| compound | space group | system | method | result | experiment |
|---|---|---|---|---|---|
| 4H-ZnS | P63mc | +0.5% uniaxial strain along [0001] | HSE06 | volume 20.1 Å³/atom | unstrained ZnS (4-layer polytype, P63mc): volume = 19.81 Å³/atom (diffraction) |
| Au4 Ga1 La2 Sn1 Zn2 | No. 21 | - | HSE06 | volume 22.0 Å³/atom | - |
| S5 Se1 Sn3 | No. 157 | - | HSE06+D3(BJ) | calculated band gap 2.02 eV | - |
| Au2 Mo1 Ta1 | No. 65 | fixed TaMoIr2 cell | MS-B86bl | density of states within about 0.2 eV of the Fermi level 0.867 states/eV per atom; mean Fermi velocity 3.766 10⁵ m/s | - |